{"compound": "FeZr2", "space_group": "#140", "method": "HSE06", "atomic volume [Å³/atom]": 18.5, "observed": "volume = 19.01 Å³/atom (diffraction)"}